We ran r2SCAN on CsYIn2I2Br4 (P1, No. 1) and found that its formation enthalpy is -1.58 eV per atom. When ScPtPd2 (P4/mmm, No. 123) (at 10 GPa) is calculated with r2SCAN, the atomic volume is 14.9 Å^3/atom. We ran PET-OMat-S (machine-learned potential) on Ga5AlAs6 (C222, No. 21) and found that its θ_D from elastic constants is 327.4 K. In experiments on Mo3Ge (Pm-3n), the Debye temperature is 510 K (polycrystal, calorimetric, low-temperature specific heat). When A15 Mo3Ge is calculated with PET-OMAD-S (machine-learned potential), the longitudinal sound velocity v_l (polycrystalline) is 6.246 km s⁻¹, the isotropic aggregate V_S is 3.463 km s⁻¹ and the θ_D from elastic constants is 468.2 K. We ran r²SCAN-L on NdRh2Pt3 (Cmmm) (remark: doubtful) and found that its N(E) within ~0.4 eV of E_F is 0.855 states/eV per atom. We ran r2SCAN on Ti3V3C2N4 (P3m1, No. 156) and found that its unit-cell edge length a is 2.961 Å, its lattice parameter c is 14.52 Å, its crystallographic density D_x is 5.668 g cm⁻³ and its mean nearest-neighbour distance is 2.075 Å. We ran optB88-vdW on YCo2Si2 (I4/mmm) (remark: doubtful: it includes the strain energy of another functional's geometry) and found that its formation enthalpy is -0.80 eV per atom. We ran AM05 on Ba2TiSnO6 (Fm-3m, No. 225) (remark: doubtful: the cell and its end members may not have kept one structure) and found that its mixing energy relative to BaSnO3 and BaTiO3 in the Pm-3m structure is -14.73 meV per atom. When AuBiOS (Cmme) is calculated with LDA (remark: doubtful: it includes the strain energy of another functional's geometry), the formation enthalpy is -0.80 eV per atom. We ran PET-OMat-S (machine-learned potential) on HfTa2CN2 (Immm, No. 71) and found that its G_Hill is 132.5 GPa, its Hill Young's modulus E_H is 343.9 GPa, its polycrystalline Poisson's ratio ν (Hill average) is 0.297, its longitudinal sound velocity v_l (polycrystalline) is 5.686 km s⁻¹, its isotropic aggregate V_S is 3.053 km s⁻¹ and its θ_D from elastic constants is 452.3 K. When In2CdF4 (I4/mmm, No. 139) is calculated with LDA (VWN), the m_e* is 0.31 mₑ. When Mg3ZnO4 (Pmmm) (-2.4% biaxial strain in the (001) plane) is calculated with r2SCAN, the unit-cell edge length a is 2.913 Å, the b-axis length is 4.112 Å, the lattice parameter c is 6.046 Å, the crystallographic density D_x is 4.638 g cm⁻³, the mean nearest-neighbour distance is 2.056 Å and the minimum first-shell distance around Mg is 2.056 Å. We ran r2SCAN on ordered Sr0.5Ca0.5RhGe (P4mm, No. 99) and found that its formation enthalpy is -0.78 eV per atom. When BeZnTe2 (I-42d, No. 122) is calculated with r²SCAN+D4 (remark: doubtful: it includes the strain energy of another functional's geometry), the relative total energy (P-4m2 phase taken as zero) is -12.47 meV per atom. We ran optB88-vdW on W2MoS5Se (Cm, No. 8) and found that its calculated lowest direct bandgap is 1.532 eV. When TaVMoRu (P4mm, No. 99) (+1% biaxial strain in the (100) plane) is calculated with r2SCAN, the N(E) within ~0.2 eV of E_F is 0.387 states/eV per atom, the average Fermi velocity is 3.890 10⁵ m/s, the energy relative to the unstrained structure is 4.816 meV per atom and the average in-plane normal stress (+ tensile, − compressive) is 4.975 GPa. When CaZnSi (I41md, No. 109) is calculated with PBEsol, the (ρλ)_ab is 14.64 10⁻¹⁶ Ω m², the ρ_0λ along c is 39.00 10⁻¹⁶ Ω m², the polycrystalline Poisson's ratio ν (Hill average) is 0.249, the longitudinal sound velocity v_l (polycrystalline) is 5.628 km s⁻¹, the isotropic aggregate V_S is 3.252 km s⁻¹ and the θ_D from elastic constants is 392.6 K. We ran rMS-RPBEl on ordered Ba0.5Sr0.5Zn2 (P6/mmm, No. 191) (on the lattice of BaSrAu4) and found that its N(E) within ~0.2 eV of E_F is 0.902 states/eV per atom. When CaZrBi2 (R-3m, No. 166) (+2.4% uniaxial strain along [1-100]) is calculated with PET-OMat-S (machine-learned potential), the frequency of the lowest Γ-point optical mode (negative values denote imaginary frequencies) is 83.08 1/cm. When SiSnGe2O8 (Imm2) is calculated with HSE06, the calculated E_gap is 3.87 eV. When Ba2AuN (R3m, No. 160) is calculated with GW (G0W0@r²SCAN), the calculated lowest direct bandgap is 1.306 eV. When CsCuS (Cmcm, No. 63) (+2.4% uniaxial strain along [010]) is calculated with HSE06, the calculated E_gap is 2.69 eV. We ran BEEF-vdW on WNb3Si3Ge (Pm, No. 6) and found that its calculated E_gap is 0.00 eV. We ran PBEsol on PdGaSn (F-43m, No. 216) and found that its atomic volume is 19.7 Å^3/atom. When TiCoNiZn (F222, No. 22) is calculated with WC, the calculated E_gap is 0.00 eV. When MgTi (P-6m2, No. 187) is calculated with r2SCAN, the ρ_0λ along c is 369.9 10⁻¹⁶ Ω m². We ran SevenNet-0 (machine-learned potential) on Sc3WRu4 (P4/mmm, No. 123) (remark: without LO-TO splitting) and found that its maximum zone-center phonon frequency (no LO-TO splitting) is 278 1/cm. We ran PET-MAD-S 1.6 (machine-learned potential) on VPt2 (I4/mmm, No. 139) (remark: without LO-TO splitting) and found that its maximum zone-center phonon frequency (no LO-TO splitting) is 199 1/cm. When Ru3Zn2Si (P2/m, No. 10) is calculated with LDA (VWN), the N(E) within ~0.4 eV of E_F is 0.934 states/eV per atom. We ran PBEsol on SnHfSi2O8 (P2/m, No. 10) (on the lattice of SnGeSi2O8) and found that its calculated E_gap is 2.17 eV. We ran PBEsol on SnPt3O8 (C2/m, No. 12) and found that its hole eff. mass (directional harmonic avg.) is 1.391 mₑ, its G_Hill is 88.71 GPa, its Hill Young's modulus E_H is 233.2 GPa, its highest phonon frequency at q = 0 for the cell used in the calculation is 750.9 1/cm, its mixing energy relative to PtO2 and SnO2 in the Pnnm structure is 23.78 meV per atom and its polycrystalline Poisson's ratio ν (Hill average) is 0.315. When ordered Ga0.25Al0.75As0.75Sb0.25 (Cm, No. 8) (-1% biaxial strain in the (100) plane) is calculated with PBEsol, the energy relative to the unstrained structure is 2.266 meV per atom and the average in-plane normal stress (+ tensile, − compressive) is -1.520 GPa.